Computed values

Li2Co3B2 [No. 55] was studied in DFT (PBE), where its average volume per atom equals 9.1 Å³ per atom.
Within PBE+D3(BJ), CdSnCu2Se4 [C2] is found to have an average nearest-neighbor distance at the 4-coordinate Se site of 2.687 Å.
Within DFT (PBEsol), ordered Sn0.5Ge0.5Te [No. 166] (ε_biax = +3.6% in the (0001) plane, all other strains zero) is found to have a lowest ω_opt(Γ) (< 0 if imaginary) of -76.23 cm^-1.
Within DFT (PBE), TiReSe4 [P-6m2] is found to have a N(E) within ~0.2 eV of E_F of 0.640 states/eV per atom, a spin polarisation in the vicinity of the Fermi level of 21.08 % and a largest atomic spin magnetic moment of 0.428 μ_B.
H2CdO2 [No. 8] (-2% axial strain in the [100] direction) was studied in DFT (PBEsol), where its lattice parameter along the a axis equals 6.445 Å, its lattice parameter b equals 10.10 Å, its c-axis lattice parameter equals 3.429 Å, its theoretical density equals 4.978 g/cm3, its mean nearest-neighbour (NN) spacing equals 1.249 Å and its longest center-to-vertex distance in the O coordination polyhedron equals 1.014 Å. As measured, H2CdO2 (Cm) has b = 10.223 Å (X-ray diffraction, on the paper's own axes). As measured, unstrained H2CdO2 (γ, monoclinic Im, Cm) has a density of 4.81 g/cm³ (powder, directly measured density, not X-ray).
CoAlNi [No. 156] was studied in MACE-MPA-0 (machine-learned potential), where its polycrystalline shear modulus in the Voigt-Reuss-Hill approximation equals 68.89 GPa, its Young's modulus E in the Hill approximation equals 180.3 GPa, its C11 equals 254.0 GPa, its C12 equals 108.3 GPa, its C13 equals 90.51 GPa and its C33 equals 334.0 GPa.
Zn3STe2 [No. 21] (-2.4% (001) biaxial strain) was studied in DFT (PBEsol), where its longest center-to-vertex distance in the Zn coordination polyhedron equals 2.596 Å and its ε_⊥ (normal to the (001) plane) equals 2.715 %.
ordered CsCl0.5Br0.5 [No. 99] was studied in HSEsol, where its calculated minimum vertical band gap equals 5.455 eV.
rock-salt hafnium nitride [No. 225] was studied in DFT (PBE), where its average volume per atom equals 11.8 Å³ per atom. Experimentally, it has a volume of 11.53 Å³/atom (diffraction).
A free-standing 2D crystal of ordered ZrS1.5Se0.5 (biaxially strained in plane by +1.6%) was studied in GLLB-SC (remark: doubtful), where its directionally averaged hole effective mass (harmonic mean) equals 1.458 m₀.
Al5GaP6 [P31m] (+0.8% biaxial strain in the (0001) plane) was studied in PET-MAD-S 1.6 (machine-learned potential), where its lowest ω_opt(Γ) (< 0 if imaginary) equals 105.0 cm^-1.
Within DFT (PBE), rock-salt ZnO [Fm-3m] is found to have a calculated minimum vertical band gap of 1.909 eV. Measurements on ZnO (P63mc) find a band gap of 3.37 eV (300 K).